Simulation summary

With WC, we obtain for orthorhombic LuPdGa<sub>2</sub> (No. 65) a theoretical band gap of 0.0 eV. Calculations on tetragonal CsPbI<sub>2</sub>Br (No. 123) (at 4 GPa) with GGA-PBEsol yield a theoretical band gap of 0.6 eV. With r2SCAN+D3(BJ), we obtain for cubic antiperovskite Ba<sub>3</sub>NAs (+0.5% uniaxial strain along [111]) (remark: doubtful: the gap is so narrow that the bands may be crossed or inverted) a theoretical band gap of 0.1 eV. In the lab, unstrained Sn3N4 (γ, spinel, Fd-3m) shows a band gap of 1.55 eV. Calculations on beta-tin(IV) nitride (+1% biaxial strain in the (0001) plane) with HSE yield a theoretical band gap of 1.3 eV. With GGA-PBEsol, we obtain for tetragonal HfZr<sub>2</sub>TaO<sub>8</sub> (No. 115) (-2% biaxial strain in the (100) plane) a theoretical band gap of 0.0 eV. With GGA-PBE, we obtain for rhombohedral MgZnSn<sub>2</sub>O<sub>6</sub> (No. 146) (+1% biaxial strain in the (11-20) plane) a theoretical band gap of 1.8 eV. With PBE+U, we obtain for rhombohedral InFeO<sub>3</sub> (No. 161) (spins alternating (0001) planes) a theoretical band gap of 2.2 eV. Calculations on WMo3S6Se2 (Cm) with HSE06@PBE yield a theoretical band gap of 1.3 eV. With SCAN, we obtain for BaSnS3 (Imma) (remark: doubtful: the gap is so narrow that the bands may be crossed or inverted) a theoretical band gap of 0.1 eV. Calculations on cubic CaMg (No. 221) with PBE+D3(BJ) yield a theoretical band gap of 0.0 eV. Calculations on tetragonal scandium tantalate (No. 119) (+1.5% uniaxial strain along [100]) with r²SCAN yield a theoretical band gap of 3.2 eV. Calculations on hexagonal ZrMoS<sub>4</sub> (No. 187) (-1.6% uniaxial strain along [0001]) with PW91 yield a theoretical band gap of 0.0 eV. As measured, LaZn (Pm-3m) has a band gap of 0 eV (B2, a metal, no gap). Calculations on cubic LaZn (No. 221) with PBEsol+SOC yield a theoretical band gap of 0.0 eV. Calculations on KBiSn2O6 (P4/mmm) with mBJ yield a theoretical band gap of 3.0 eV. Experimentally, KTaO3 (Pm-3m) has a band gap of 3.6 eV (n-type). Calculations on cubic potassium tantalum oxide (-0.8% biaxial strain in the (001) plane) with GW (G0W0 from LDA) yield a theoretical band gap of 3.6 eV. Calculations on trigonal Hf<sub>3</sub>Mo<sub>2</sub>WC<sub>3</sub>N<sub>3</sub> (No. 157) (+1% biaxial strain in the (0001) plane) with GGA-PBEsol yield a theoretical band gap of 0.0 eV. Calculations on rhombohedral Li<sub>2</sub>TaNbO<sub>6</sub> (No. 148) with GW (G0W0 from PBE) yield a theoretical band gap of 4.0 eV. With GGA-PBEsol, we obtain for trigonal Ga<sub>5</sub>InN<sub>6</sub> (No. 156) (+1% biaxial strain in the (0001) plane, other dimensions held) a theoretical band gap of 0.8 eV. With LDA, we obtain for tetragonal Li<sub>6</sub>BiAs (No. 123) a theoretical band gap of 0.5 eV. Measurements on SnSSe (alloy, P-3m1) find a band gap of 1.59 eV (nanostructure, diffuse reflectance). Calculations on monoclinic SnSSe (No. 10) (+1% uniaxial strain along [001]) with r2SCAN+D3(BJ)-ATM yield a theoretical band gap of 1.0 eV. With PBE+D3(BJ), we obtain for InGaPSb (Pm) (-2.25% uniaxial strain along [100], other dimensions held) a theoretical band gap of 0.0 eV. Calculations on a nanosheet of CrMoO<sub>6</sub> (-0.5% biaxial strain in its plane) with LDA yield a theoretical band gap of 1.1 eV. Calculations on a sheet of MoSSe (+4.8% biaxial strain in its plane) with r²SCAN yield a theoretical band gap of 0.7 eV. Calculations on monoclinic SnWO<sub>5</sub> (No. 6) (+1.5% biaxial strain in the (010) plane) with GGA-PBE yield a theoretical band gap of 0.9 eV. Calculations on orthorhombic Pd<sub>3</sub>NiSi<sub>8</sub> (No. 65) (on the lattice of Co3NiSi8) with LDA yield a theoretical band gap of 0.0 eV. With HSE06@PBE, we obtain for trigonal ordered Ga<sub>0.5</sub>Al<sub>0.5</sub>N (No. 156) (-1.6% biaxial strain in the (0001) plane) a theoretical band gap of 4.0 eV. With PBE0, we obtain for cubic Cs<sub>3</sub>YBr<sub>6</sub> (No. 225) (at 1.5 GPa) a theoretical band gap of 6.1 eV. Calculations on Li4ZnCd3As4 (P-43m) with WC (remark: doubtful: the gap is so narrow that the bands may be crossed or inverted) yield a theoretical band gap of 0.1 eV. In the lab, HfO2 (amorphous) shows a band gap of 5.7 eV (electron energy loss spectroscopy). With PBE0@PBE, we obtain for cubic HfO2 (Fm-3m) a theoretical band gap of 6.4 eV. With rev-vdW-DF2, we obtain for a sheet of AlN (+0.8% biaxial strain in its plane) a theoretical band gap of 2.7 eV. Measurements on unstrained GeO2 (rutile, P42/mnm) find a band gap of 4.6 eV. With GW (G0W0 from PBE), we obtain for rutile germanium oxide (No. 136) (+2.4% biaxial strain in the (001) plane, other dimensions held) a theoretical band gap of 3.0 eV. Experiment gives AgBr (Fm-3m) a band gap of 2.5 eV (powder, UV-vis diffuse reflectance). Calculations on rocksalt silver(I) bromide with HSE yield a theoretical band gap of 2.0 eV.